Simulation summary

Compound & Symmetry & Case & lab value & Theory & Result \\
\hline
orthorhombic HMnO₂ & Pmn2₁ & - & HMnO2 (Pnma): volume 8.72 Å³/atom (diffraction) & r2SCAN+U+rVV10 & volume 8.4 Å³/atom \\
tetragonal Ir₄Ni & I4/m & - & - & DFT (r2SCAN) & net magnetic moment 0.24 μB/atom \\
triclinic Ag₃Au₂In₅Se₁₀ & P1 & - & - & r2SCAN+rVV10 & bulk modulus 38 GPa \\
hexagonal Ga₃Zr₅ & P6₃/mcm & - & band gap 0 eV (D8_8 (Mn5Si3 type), a metal, no gap) & DFT-PBE & computed band gap 0.00 eV \\
cubic Cl₆CoCrCs & F4̄3m & - & - & DFT (r2SCAN) & net magnetic moment 0.67 μB/atom \\
hexagonal BLi₂Os₂ & P6₃/mmc & - & - & DFT (r2SCAN) & shear modulus 23 GPa; Young's modulus 65 GPa \\
BaSe & Cmcm & gap: G0W0, wavelength: 589, thickness: 500 & BaSe (cubic, Fm-3m): refractive index 2.268 (at 589 nm, 298 K) & r2SCAN+rVV10 with independent particles and G0W0's gap, at long wavelengths & long-wave refractive index by independent particles 2.25; long-wave birefringence by independent particles 0.043 \\
rhombohedral Nb₂O₈Ra₃ & R3̄m & - & - & hybrid DFT (HSE06) & computed band gap 5.85 eV \\
tetragonal Rh₄SbScTi₂ & P4/mmm & - & - & DFT (r2SCAN) & net magnetic moment 0.00 μB/atom \\
monoclinic LaMoNaNbO₆ & P2₁ & - & - & DFT (r2SCAN) & density 5.88 g/cm³; cohesive energy 6.21 eV/atom \\
monoclinic Ag₂KSe₂Tl & P2₁/m & - & - & DFT-PBEsol & computed least direct gap 0.59 eV \\
half-Heusler PdSbTi & - & - & - & DFT-PBE & formation energy -0.48 eV/atom \\
trigonal EuO₆SbSi & P312 & - & - & DFT (r2SCAN) & density 6.13 g/cm³; cohesive energy 5.43 eV/atom \\
rhombohedral BiCsLi₂ & R3̄m & - & - & DFT (r2SCAN) & volume 34.4 Å³/atom \\
Hf3Nb2N4 & R-3m & - & - & DFT (r2SCAN) & density 11.65 g/cm³; cohesive energy 7.23 eV/atom; states at Fermi level 0.26 per eV per atom \\
rhombohedral LuSe₂Tl & R3̄m & - & - & DFT-PBE & volume 28.6 Å³/atom \\
rhombohedral Cl₂PtTh₂ & R3̄m & - & - & r2SCAN+rVV10 & net magnetic moment 0.00 μB/atom \\
cubic CsF₃Sn & P2₁3 & - & - & DFT-PBE & computed least direct gap 4.48 eV \\
Sc3RhN & P4/nmm & - & - & DFT (r2SCAN) & computed band gap 0.00 eV \\
hexagonal CoIr₂Sn₃Y₃ & P6̄2m & - & - & DFT (r2SCAN) & volume 20.4 Å³/atom \\
trigonal BeI₄Li₄Te & P3m1 & - & - & DFT (r2SCAN) & density 4.28 g/cm³; energy above competing phases 69 meV/atom; cohesive energy 2.88 eV/atom \\
hexagonal P₂TaZr & P6₃/mmc & - & - & DFT (r2SCAN) & net magnetic moment 0.00 μB/atom \\
hexagonal C₂MnNb & P6̄m2 & - & - & DFT-PBE & net magnetic moment 0.00 μB/atom \\
tetragonal Ba₂CeMoO₆ & P4/mnc & - & - & r2SCAN+U & net magnetic moment 0.00 μB/atom \\
Rb2SnSb2 & Ibam & - & - & DD-RSH-CAM with spin-orbit coupling & computed band gap 1.46 eV \\
tetragonal Fe₂KP₂ & I4/mmm & double counting: fixed, kelvin: 600 & - & PBEsol+DMFT at 600 K with a fixed double counting, paramagnetic & paramagnet's gap by DMFT 0.0 eV; mass enhancement by DMFT 1.9; electronic heat capacity coefficient γ by DMFT, per formula unit 24.8 mJ/(mol K²); paramagnet's largest lasting local moment along one axis by DMFT 0.8 μB; largest instantaneous local moment along one axis by DMFT 1.94 μB \\
tetragonal GeNi₂Pt & I4/mcm & - & - & DFT (r2SCAN) & net magnetic moment 0.00 μB/atom \\
KRe3O2N4 & Cm & - & - & r2SCAN+rVV10 & density 8.09 g/cm³; energy above competing phases 0 meV/atom; cohesive energy 5.74 eV/atom \\
LiCrO2 & Fd-3m & - & - & r2SCAN+U & density 4.34 g/cm³ \\
cubic Ba₂O₆SnW & Fm3̄m & - & - & hybrid DFT (HSE06) & computed band gap 1.46 eV \\
hexagonal CCdO₃ & P6̄2c & - & - & DFT (r2SCAN) & net magnetic moment 0.00 μB/atom \\
tetragonal CaCoSi & P4/nmm & - & - & DFT (r2SCAN) & shear modulus 46 GPa; Young's modulus 111 GPa \\